A freestanding sheet of Cl1 Sc1 Te1 was studied in r2SCAN+rVV10, where its computed smallest direct gap equals 2.405 eV.

Mg3 N2 O8 (space group P21/c) was studied in PBE0@PBE, where its computed smallest direct gap equals 7.965 eV.

Experiment gives ZnSe (F-43m) a band gap of 2.6 eV (300 K). Within GW (G0W0 from LDA), zinc-blende ZnSe is found to have a computed smallest direct gap of 1.826 eV.

Experimentally, SrTiO3 (cubic perovskite, Pm-3m) has a smallest direct gap of 3.75 eV (Γ-Γ). STO (space group R3m) was studied in GW (G0W0 from PBE), where its computed smallest direct gap equals 3.823 eV.

Sc2InN3 (space group P-3m1) was studied in HSE, where its computed smallest direct gap equals 2.145 eV.

Within GGA-PBE, Ag2 Nb1 O6 Ta1 (space group R3) (-1% biaxial strain in the (0001) plane) is found to have a computed smallest direct gap of 1.646 eV.

N4 Si1 Sn2 (space group Fd-3m) was studied in HSEsol, where its computed smallest direct gap equals 2.761 eV.

ScInN2 (space group R-3m) (+2% biaxial strain in the (0001) plane, other dimensions held) was studied in WC, where its computed smallest direct gap equals 1.893 eV.

Within AM05, Be5 Cd1 O6 (space group Cm) (on the lattice of Be5ZnO6) is found to have a computed smallest direct gap of 3.534 eV.

copper(II) pyrovanadate (space group C2/m) (+1.12% shear strain between [100] and [010]) was studied in PBE+U, where its computed smallest direct gap equals 1.878 eV.

Within B3LYP, Ge2 Sb1 Sc1 Te5 (space group P3m1) (remark: doubtful: the step to a band edge, which was taken from another method's bands, may not hold here) is found to have a computed smallest direct gap of 1.130 eV.

ordered W0.25Mo0.75O3 (space group Pm) (-2.4% uniaxial strain along [100]) was studied in rev-vdW-DF2, where its computed smallest direct gap equals 1.682 eV.

In2AlAs3 (space group P3m1) was studied in revPBE+D3(BJ), where its computed smallest direct gap equals 0.310 eV.

Ge3 O12 Pb3 W1 (space group R3) (+2% biaxial strain in the (0001) plane) was studied in PBE0@PBE, where its computed smallest direct gap equals 5.880 eV.

H2 Hg1 O4 Si1 (space group Pm) was studied in r2SCAN+D3(BJ), where its computed smallest direct gap equals 1.591 eV.

Within rev-vdW-DF2, ordered W0.5Mo0.5Te2 (space group P-6m2) (at 4 GPa) (remark: doubtful) is found to have a computed smallest direct gap of 0.807 eV.

Experimentally, Al1 Ga2 N3 (alloy, P63mc) has a band gap of 4.09 eV (film, photoluminescence peak). Al1 Ga2 N3 (space group Immm) (+0.5% uniaxial strain along [001]) was studied in HSE06@PBE, where its computed smallest direct gap equals 2.553 eV.

Within r2SCAN0, Sr2CaF6 (space group Immm) (+3.6% biaxial strain in the (001) plane, other dimensions held) is found to have a computed smallest direct gap of 10.00 eV.

Within HSE06@PBE, Ga7 Te10 (space group R32) (at 8 GPa) is found to have a computed smallest direct gap of 1.470 eV.

Within HSE, ordered W0.75Mo0.25O3 (space group Pmm2) (-1.6% biaxial strain in the (001) plane) is found to have a computed smallest direct gap of 1.491 eV.

When SiO2 (P42/mnm) is measured, the optical gap is 8.75 eV (single crystal, 290 K, optical absorption threshold). stishovite (silicon dioxide) was studied in HSE, where its computed smallest direct gap equals 7.238 eV.

Within r²SCAN, Cd1 O6 Si2 Zn1 (space group R3) (+1.5% uniaxial strain along [1-100]) is found to have a computed smallest direct gap of 3.841 eV.

Within GGA-PBE, Al1 Ga3 In1 N5 (space group Cm) (+3% uniaxial strain along [100]) is found to have a computed smallest direct gap of 1.060 eV.

B2 Ba2 Ca1 O6 (space group C2/m) was studied in HSEsol, where its computed smallest direct gap equals 5.752 eV.